Simulation summary

## NaNbO3 (phase Q)
HSE06 results
computed energy band gap: 3.83 eV
measured: optical gap 3.52 eV (at an unstated temperature, from a diffuse-reflectance Tauc plot, on a powder)

## LaThBeSi3 (lanthanum thorium beryllium silicide) (space group C2221)
r2SCAN+rVV10 results
computed energy band gap: 0.00 eV